First-principles data

Compound & Symmetry & System & Method & Cell volume per atom [Å3/atom] & experiment \\
\hline
LuCo2GeSi & #107 & - & MACE-MPA-0 (machine-learned potential) & 14.9 & - \\
anti-NiAs-type NbN & - & - & CHGNet 0.3.0 (machine-learned potential) & 10.9 & volume = 10.55 Å³/atom (diffraction) \\
beta-Pd3Mg & Pm-3m & - & r2SCAN meta-GGA & 15.2 & - \\
CuAuNiGa & #216 & - & DFT (PBE) & 13.8 & - \\
Na2YTe2F & #65 & - & RPBE & 29.9 & - \\
Cs4Au6S5 & #157 & +1% uniaxial strain along [0001] & r2SCAN meta-GGA & 33.6 & unstrained Cs4Au6S5 (P31m): volume = 32.04 Å³/atom (diffraction) \\
rock-salt SnSe & Fm-3m & - & DFT-LDA & 25.7 & volume = 27.27 Å³/atom (diffraction) \\
Mg2Pt3O8 & #186 & - & DFT (PBEsol) & 11.3 & - \\
RbWP2F & #123 & - & r2SCAN meta-GGA & 20.1 & - \\
Cr2CdBi & #69 & - & DFT (PBE) & 20.5 & - \\
ZrHfSi4 & C2/m & - & r2SCAN meta-GGA & 16.5 & - \\
W2Se3Te & #164 & P-3m1 order with 5% unlike pairs & PBE+D3(BJ) & 20.9 & - \\
GaVGe2 & R3m & - & DFT (PBEsol) & 16.2 & - \\
Ta2Cl & #12 & - & DFT (PBEsol) & 17.3 & - \\
2H-SnS2 & - & at 6 GPa & DFT-LDA & 19.5 & - \\
Ge2SnTiO6 & #123 & - & DFT (PBE) & 12.7 & - \\
half-Heusler HfPtGe & #216 & - & DFT-LDA & 18.6 & - \\
BaSrNb2O6 & #225 & - & MACE-MPA-0 (machine-learned potential) & 13.9 & - \\
rock-salt BaS & - & - & r2SCAN meta-GGA & 33.2 & volume = 32.58 Å³/atom (diffraction) \\
Bi3Te2Se & #156 & -0.5% biaxial strain in the (0001) plane & PBE+D3(BJ) & 31.9 & - \\
TiSiC2 & #156 & +4.5% uniaxial strain along [1-100] & PET-OMAD-S (machine-learned potential) & 11.9 & - \\
LiNbO3 & #99 & - & DFT (PBEsol) & 12.4 & LiNbO3 (R3c): volume = 10.62 Å³/atom (300 K, diffraction) \\
LaPb2NbO6 & #123 & - & SevenNet-l3i5 (machine-learned potential) & 16.5 & - \\
HfVO4 & Cmmm & +2.25% uniaxial strain along [001] & DFT (PBEsol) & 11.1 & - \\